Calculated properties

Zr₂CB (P-3m1, trigonal) | r2SCAN | lowest zone-center optical phonon frequency (negative if imaginary): 209.1 cm⁻¹
YAlN₂ (P3m1, trigonal), (0001) biaxial strain, ε = +1% | PBEsol on HSE06 bands + SOC | electron mobility averaged over all directions at room temperature: 346.5 cm²/(V s) | average in-plane electron mobility at room temperature (strain plane): 395.0 cm²/(V s) | electron drift mobility at room temperature, perpendicular to the strain plane: 249.6 cm²/(V s)
B2 RhAl | PBEsol | cell parameter a: 2.972 Å | calculated density: 8.216 g/cc | average distance from each atom to its closest neighbor: 2.574 Å | shortest Rh–neighbor distance in the first coordination shell: 2.574 Å | longest Rh–X distance (X = first-shell neighbor): 2.574 Å [observed: a = 2.981 Å (B2), density = 8.1 g/cm³ (X-ray)]
CdZnS2 (P3m1) | HSE06 | computed minimum direct band gap: 2.584 eV
RbLiS (P4/nmm, tetragonal) | PBEsol | single-crystal elastic constant C13: 17.95 GPa | single-crystal elastic constant C33: 39.09 GPa | single-crystal elastic constant C44: 13.66 GPa | Poisson's ratio (Voigt–Reuss–Hill average): 0.244 | longitudinal sound speed in the polycrystalline material: 4.054 km/s | transverse elastic wave velocity in the polycrystal: 2.360 km/s
tetragonal SiS2 (I-42d) | r2SCAN | average volume per atom: 22 Å^3/atom [observed: volume = 21.34 Å³/atom (diffraction)]
CSi3 (P3m1) | PET-OMAD-S (machine-learned potential) | average volume per atom: 14 Å^3/atom
NiCuAl (P3m1, trigonal) | PET-OMAD-S (machine-learned potential) | average volume per atom: 12 Å^3/atom
ZB InAs | HSE06 | computed band gap Eg: 0.5 eV [observed: band gap = 0.42 eV (zinc blende)]
RuSe₂ (P4₂/mnm, tetragonal) | PBEsol | formation energy from the elements: -0.2 eV per atom [observed: RuSe2 (Pa-3): formation enthalpy = -175.3 kJ/mol (298 K)]
B1 BaO | PBE+D3(BJ) | average volume per atom: 21 Å^3/atom
TiAl (Pnma, orthorhombic), lattice parameters set to TiSi values | PBEsol | DOS within ~0.2 eV of EF: 0.829 states/eV per atom
bcc Li, under 1 GPa pressure | r2SCAN | average volume per atom: 20 Å^3/atom [observed: Li (Im-3m) at ambient pressure: volume = 21.05 Å³/atom (20 K, diffraction)]
cubic ZnSe | PBEsol | Voigt–Reuss–Hill shear modulus: 28.72 GPa | aggregate Young's modulus Y (VRH): 75.22 GPa | single-crystal elastic constant C11: 89.51 GPa | single-crystal elastic constant C12: 53.93 GPa | single-crystal elastic constant C44: 39.60 GPa [observed: shear modulus = 29.1 GPa, Young's modulus = 69 GPa, C11 = 85.9 GPa (zinc blende), C12 = 48.8 GPa (298 K), C44 = 39.2 GPa (zinc blende)]
fluorite-type PtAl2 (Fm-3m), +1.5% biaxial strain in the (110) plane | r2SCAN | dimensionless electron–phonon coupling λel-ph: 0.443 | mean free path le of conduction electrons at room temperature: 12.82 nm
TiNbCAs (P4/mmm, tetragonal) | AM05 | average volume per atom: 14 Å^3/atom
cubic AlAs, uniaxial [111] strain of -1% | PET-OMat-S (machine-learned potential) | average volume per atom: 23 Å^3/atom [observed: unstrained AlAs (F-43m): volume = 22.67 Å³/atom (diffraction)]
Li2O (Fm-3m) | PBE+D3 | computed minimum direct band gap: 5.464 eV
delta′-LiAl₃ | PBE | highest Γ-point phonon frequency of the simulation cell: 366.8 cm⁻¹ | Poisson's ratio (Voigt–Reuss–Hill average): 0.255 | longitudinal sound speed in the polycrystalline material: 7.167 km/s | transverse elastic wave velocity in the polycrystal: 4.112 km/s | θD from elastic constants: 536.1 K
Ta3MoC2 (P3m1) | PET-MAD-S 1.6 (machine-learned potential) | lowest zone-center optical phonon frequency (negative if imaginary): 49.87 cm⁻¹
TaVN (P3m1, trigonal), lattice parameters set to TaVC values | PBEsol | average distance from each atom to its closest neighbor: 2.064 Å | mean distance between the nitrogen site and the 6 closest atoms: 2.087 Å
In2SbP (P-4m2) | PET-OMAD-S (machine-learned potential) | transverse elastic wave velocity in the polycrystal: 2.082 km/s | θD from elastic constants: 223.6 K
CaSiO3 (R-3c), on the lattice of CaCO3 | rSCAN | computed minimum direct band gap: 4.921 eV
LiF (Fm-3m, cubic) | PBE | Voigt–Reuss–Hill shear modulus: 46.75 GPa | aggregate Young's modulus Y (VRH): 113.9 GPa | single-crystal elastic constant C11: 109.9 GPa | single-crystal elastic constant C12: 46.09 GPa | single-crystal elastic constant C44: 60.38 GPa | Poisson's ratio (Voigt–Reuss–Hill average): 0.218 [observed: shear modulus = 45 GPa, Young's modulus = 116 GPa (cubic, polycrystal, 293 K, isotropic average from single-crystal data), C11 = 113.6 GPa (295 K), C12 = 47.67 GPa (NaCl type, single crystal, 298 K, adiabatic), C44 = 64.9 GPa (NaCl structure, single crystal, adiabatic, extrapolated to 0 K), Poisson's ratio = 0.214]
WMoC (I-4m2, tetragonal) | SevenNet-l3i5 (machine-learned potential) | lowest zone-center optical phonon frequency (negative if imaginary): 92.51 cm⁻¹
rock salt CsF | PET-OMAD-S (machine-learned potential) (remark: without LO-TO splitting) | maximum zone-center phonon frequency (no LO-TO splitting): 112 cm⁻¹ [observed: CsF (Fm-3m): highest zone-centre phonon = 127 cm⁻¹ (film, far-infrared transmission)]
ordered Zr₀.₅Ti₀.₅N (R3m, rhombohedral) | LDA | DOS within ~0.2 eV of EF: 0.403 states/eV per atom | mean magnitude of the group velocity on the Fermi surface: 4.404 10⁵ m/s
Li₃As (P6₃/mmc, hexagonal), uniaxial [0001] strain of +3% | PBEsol | mean lateral strain ε_lat: -0.101 %
rock-salt CaS (Fm-3m), +1.5% biaxial strain in the (001) plane, other dimensions held | PBEsol | harmonic mean of the directional hole effective masses: 0.483 m0 | E(ε) − E(0): 4.757 meV atom⁻¹ | average in-plane stress (σxx + σyy)/2 (tensile > 0): 2.202 GPa
beta1-NiZn | PET-OMat-S (machine-learned potential) | average volume per atom: 12 Å^3/atom [observed: volume = 12.19 Å³/atom (diffraction)]
TiNi2Sn (Fm-3m) | LDA (VWN)+SOC | DOS within ~0.2 eV of EF: 0.653 states/eV per atom | mean magnitude of the group velocity on the Fermi surface: 3.112 10⁵ m/s
ScAlN2 (R-3m), -1.6% biaxial strain in the (0001) plane | PBEsol | cell parameter a: 2.981 Å | c lattice constant: 14.76 Å | calculated density: 4.382 g/cc | average distance from each atom to its closest neighbor: 2.089 Å | shortest N–neighbor distance in the first coordination shell: 2.061 Å | longest N–X distance (X = first-shell neighbor): 2.173 Å